OsAsTe (#14) was studied in r2SCAN meta-GGA, where its volume equals 20.1 Å³ per atom. Ga₅In₂Ag (#11) was studied in r2SCAN meta-GGA, where its volume equals 20.4 Å³ per atom. Pt₂V₅Ta (#115) was studied in r2SCAN meta-GGA, where its volume equals 14.5 Å³ per atom. RhAs₂ (rhodium diarsenide) (#14) was studied in r2SCAN meta-GGA, where its volume equals 17.5 Å³ per atom. Within r2SCAN+rVV10, BaCa2MgCl8 (P2/m) is found to have a volume of 27.9 Å³ per atom. BeGdCsTe₃ (#63) was studied in r2SCAN+rVV10, where its volume equals 35.1 Å³ per atom. Within r2SCAN+rVV10, PuSrLiTe₃ (#11) is found to have a volume of 32.6 Å³ per atom. Ni₃CoZr₄ (#25) was studied in r2SCAN meta-GGA, where its volume equals 16.4 Å³ per atom. Sn₂Pt₃PdLa₂ (#156) was studied in r2SCAN meta-GGA, where its volume equals 22.2 Å³ per atom. CrBiGeO₅ (#2) was studied in r2SCAN+U, where its volume equals 12.1 Å³ per atom. Within r2SCAN+U, TcCrO₄Cl (#2) is found to have a volume of 15.4 Å³ per atom. RuBr3F (P2/c) was studied in r2SCAN+rVV10, where its volume equals 29.3 Å³ per atom. Within r2SCAN+U, Na2PbNpCl8 (P2/m) is found to have a volume of 29.6 Å³ per atom. IrCo (#123) was studied in r2SCAN meta-GGA, where its volume equals 12.6 Å³ per atom. Within r2SCAN meta-GGA, TcLi₄H₆ (#15) is found to have a volume of 8.8 Å³ per atom. ZnCo₅Ta₂B₂ (#127) was studied in r2SCAN meta-GGA, where its volume equals 10.9 Å³ per atom. Ni₁₄VGe (#123) was studied in r2SCAN meta-GGA, where its volume equals 10.8 Å³ per atom. Os₃PuK₂O₁₂ (#5) was studied in r2SCAN meta-GGA, where its volume equals 15.2 Å³ per atom. Within r2SCAN+U, Li2Fe4O3F8 (P-1) is found to have a volume of 11.6 Å³ per atom. Ni₂As (#36) was studied in r2SCAN meta-GGA, where its volume equals 12.2 Å³ per atom. Within r2SCAN+U, VCr₂Na₃O₆ (#12) is found to have a volume of 10.3 Å³ per atom. Within r2SCAN+rVV10, HfU₃K₄S₈ (#166) is found to have a volume of 25.2 Å³ per atom. Pd₃Fe₂ (#63) was studied in r2SCAN meta-GGA, where its volume equals 14.2 Å³ per atom. PuBrCl₃ (#63) was studied in r2SCAN+rVV10, where its volume equals 30.1 Å³ per atom. CeFrTe₂ (#166) was studied in r2SCAN+rVV10, where its volume equals 43.1 Å³ per atom. Within r2SCAN meta-GGA, Al₂Y₄La (#166) is found to have a volume of 28.5 Å³ per atom. Within r2SCAN meta-GGA, ScCuZn (Amm2) is found to have a volume of 15.6 Å³ per atom. Fe2CoPt3 (Cmmm) was studied in r2SCAN meta-GGA, where its volume equals 13.7 Å³ per atom. Pa₃Tl₄LiSe₈ (#166) was studied in r2SCAN+rVV10, where its volume equals 28.7 Å³ per atom. KZnNpS3 (Cmcm) was studied in r2SCAN+rVV10, where its volume equals 25.1 Å³ per atom. ZnPt₉Pd₂ (#123) was studied in r2SCAN meta-GGA, where its volume equals 15.0 Å³ per atom. Within r2SCAN meta-GGA, CsCl-type TlLi is found to have a volume of 20.5 Å³ per atom. Experiment gives it a volume of 20.32 Å³/atom (diffraction).